First-principles data

Within HSE06@PBE, the (11-20) surface of InAlSb2 in R3m (4.5 Å film) is found to have a computed band gap of 1.76 eV. Within PBE, Cd4MgHg3S4Se4 in P3m1 (remark: doubtful: it includes the strain energy of another functional's geometry) is found to have a ΔE_f of -0.52 eV atom⁻¹. Within LAK, a neutral Mg vacancy in magnesite (MgCO3) in R-3c (40-atom cell) is found to have a net μ_spin per cell of 2 μ_B and a largest local magnetic moment (spin contribution) of 0.163 μ_B. Within PW91, a (110)-oriented surface of Li2MgCd in Fm-3m (film 11.8 angstroms in thickness) (remark: doubtful) is found to have a D(E) averaged from about 0.2 eV below to about 0.2 eV above E_F of 0.442 states/eV per atom. Within PBEsol, a (11-20)-oriented surface of In2GaAl2P5 in R3m (film 8.0 angstroms in thickness) is found to have an E_surf of 0.78 J/m². A neutral vacant O site (site 1 of 3) in beta-trilithium phosphate (relative to the pure elements, supercell of 32 atoms) was studied in LDA (remark: doubtful: it includes the strain energy of another functional's geometry), where its defect formation energy equals 5.62 eV. In substituting for Si (site 5 of 5) in GeSi7 in C2/m (3.57% In) was studied in PBE, where its cell parameter a equals 15.65 Å, its b equals 7.825 Å, its c lattice constant equals 5.528 Å, its mean distance between the dopant and its 4 nearest neighbours equals 2.564 Å and its relative change in volume per atom equals 1.811 %. Within WC, a (100)-oriented surface of LaAl4 in I4/mmm (film 8.7 angstroms in thickness) (remark: doubtful) is found to have a D(E) averaged from about 0.2 eV below to about 0.2 eV above E_F of 0.433 states/eV per atom. Within HSE06@PBE, a (010)-oriented surface of Ga2Al2P3As in Cm (film 7.9 angstroms in thickness) is found to have a computed minimum direct band gap of 2.329 eV. Within r²SCAN+D4, a 2D slab of InGaS2 in R3m (1L nanosheet) (remark: doubtful) is found to have a conduction band minimum below the vacuum level of 4.36 eV. A neutral Cu interstitial in β-PbO in Pbcm (32-atom cell) was studied in rVV10, where its largest displacement magnitude among host-lattice atoms equals 0.299 Å. Ga replacing W in NbWS2Te2 in P-6m2 (1 out of 4) was studied in rev-vdW-DF2, where its cell parameter a equals 3.395 Å, its c lattice constant equals 13.30 Å, its mean distance between the dopant and its 6 nearest neighbours equals 2.826 Å and its relative change in volume per atom equals 1.386 %. The (101) surface of CoNiSi4 in P4/mmm (6.2 Å film) was studied in PBEsol, where its avg. NN distance r_NN equals 2.275 Å, its geometric slab thickness excluding atomic radii equals 4.449 Å and its closest atom–atom distance equals 2.254 Å. Within r²SCAN, Si replacing P (site 1 of 2) in Al3InGa2P3As3 in Cm (1 out of 9) (remark: doubtful: it includes the strain energy of another functional's geometry) is found to have a substitutional energy of 2.26 eV. Within EAM (force field), CoCuAl2 in Pmn21 (remark: doubtful: it relaxed to a cell whose proportions differ from the given one's by over 8%) is found to have a mean atomic volume of 14.0 A^3/atom. CoAgCu2 in P-6m2 was studied in EAM (force field), where its elastic tensor component C44 equals 26.37 GPa, its isotropic Poisson ratio (VRH) equals 0.382, its longitudinal acoustic velocity (polycrystalline average) equals 4.208 km s⁻¹, its polycrystalline transverse sound velocity equals 1.837 km s⁻¹ and its elastic Debye temperature θ_D equals 260.5 K. Within PET-MAD-S 1.6 (machine-learned potential), a (100)-oriented surface of Hf4ZrC5 in C2/m (film 4.7 angstroms in thickness) is found to have an E_surf of 4.15 J/m². Within PBEsol, Ca substituting for Sr in SrRuO3 in Imma (1 in 6) is found to have a cell parameter a of 5.483 Å, a b of 7.745 Å, a c lattice constant of 5.559 Å, a mean distance between the dopant and its 5 nearest neighbours of 2.385 Å and a relative change in volume per atom of -0.871 %. lanthanum aluminum germanide in I41md was studied in PBE (remark: doubtful), where its D(E) averaged from about 0.2 eV below to about 0.2 eV above E_F equals 0.234 states/eV per atom. Within LDA, a neutral Si vacancy (site 1 of 4) in Si4CGe3 in Cm (32-atom cell) (remark: doubtful: it relaxed to a cell whose proportions differ from the given one's by over 8%) is found to have a D(E) averaged from about 0.4 eV below to about 0.4 eV above E_F of 0.197 states/eV per atom. Within PBEsol, a neutral Li interstitial in GeSi5N8 in Pm (28-atom cell) is found to have a largest displacement magnitude among host-lattice atoms of 0.212 Å. Within PBE, AuCoAs2 in P-3m1 is found to have a cell parameter a of 3.846 Å, a c lattice constant of 5.327 Å, a ρ of 9.877 g/cm³, an avg. NN distance r_NN of 2.489 Å and a closest atom–atom distance of 2.431 Å. A (100)-oriented surface of W2FeB2 in Immm (film 11.1 angstroms in thickness) was studied in WC (remark: doubtful: it includes the strain energy of another functional's geometry), where its E_surf equals 4.52 J/m². A (110)-oriented surface of zinc-blende cadmium telluride (film 11.5 angstroms in thickness) was studied in PBEsol, where its computed band gap equals 1.30 eV. In experiments on bulk CdTe (F-43m), the band gap is 1.44 eV. Within PBEsol, GaAl3N4 in Pm is found to have an average distance d_avg from Ga to the 4 nearest atoms of 1.941 Å. Within r²SCAN, 312 MAX phase Ti3C2Ge is found to have a cell parameter a of 3.094 Å and a c lattice constant of 17.81 Å. As measured, it has a = 3.09, c = 17.764 Å (powder X-ray diffraction). Mg2CoRhNi4C2 in I4/mmm was studied in PET-OMat-S (machine-learned potential), where its compression modulus equals 180 GPa. Mg4Zn3O7 in C2/m was studied in SevenNet-l3i5 (machine-learned potential), where its mean atomic volume equals 9.9 A^3/atom. Within r²SCAN, a neutral vacant O site (next to 1 Nb and 2 Ta) in TaNbO5 in Pm (relative to the pure elements, supercell of 28 atoms) is found to have a defect formation energy of 6.11 eV. Within LDA, a (001)-oriented surface of CrGeTe2 in Pnnm (film 4.0 angstroms in thickness) is found to have a computed band gap of 0.00 eV. Within MS2, sodium hexafluorocobaltate(III) in Fm-3m is found to have a magnetic moment of 0.40 μB/atom. A (010)-oriented surface of TaNb2N3 in Amm2 (film 5.9 angstroms in thickness) was studied in r²SCAN, where its D(E) averaged from about 0.2 eV below to about 0.2 eV above E_F equals 0.568 states/eV per atom.